r²SCAN gives PbMnHf (No. 129) a max. atomic moment of 3.58 μB, a μ_0M of 0.00 T, a modulus of the electron spin polarization P(E_F) of 0.00 % and an energy of the lowest non-ferromagnetic order relative to the ferromagnetic state of -189.2 meV per magnetic atom.
r²SCAN predicts that SnInBr4 (No. 12) has a bulk elastic modulus of 9 GPa.
r²SCAN+U gives Fe9O10(001) surface (No. 2) an ionization energy of 4.58 eV.
HSE predicts that brunogeierite (Fe2GeO4) has an average volume per atom of 10.7 Å3/atom. In the lab, it shows a volume of 10.63 Å³/atom (diffraction).
r²SCAN gives Zn2Pt2ScBa3O3 (No. 129) a bulk elastic modulus of 33 GPa.
r²SCAN+rVV10 predicts that RbAgUTeS2 (Cmcm) (remark: the magnetic order is undecided) has a max. atomic moment of 1.97 μB, a μ_0M of 0.13 T and an energy of the lowest non-ferromagnetic order relative to the ferromagnetic state of 0.0 meV per magnetic atom.
an estimate of Ce³⁺'s light (r²SCAN+U ΔSCF and a learned potential's force constants) gives Sr4Al6O13 (I-43m) an estimated Stokes shift for trivalent cerium of 0.72 eV and an est. emission FWHM per band (Ce³⁺ doublet, 300 K) of 332 meV.
r²SCAN+U+rVV10 gives Ti2Ge2F15 (P3) a formation energy per atom of -3.02 eV per atom.